DFT results

At the r²SCAN+rVV10, corrected for spin-orbit coupling level, CaSnO3 (Pnma) shows a calculated band gap of 3.3 eV. Experimentally, CaSnO3 (Pnma) has an optical gap of 4.44 eV (perovskite).
According to HSE06+D3, β-sodium disulfide has a calculated band gap of 2.5 eV.
At the GLLB-SC level, trirutile zinc antimonate (at the r²SCAN equilibrium geometry) shows a calculated band gap of 2.8 eV. Measurements on it find a band gap of 3.31 eV (single crystal, 295 K, UV-vis absorption edge).
At the HSE06 hybrid DFT level, bismuth oxyselenide (Bi<sub>2</sub>O<sub>2</sub>Se) (I4/mmm, tetragonal) (at the r²SCAN equilibrium geometry) shows a calculated band gap of 1.1 eV.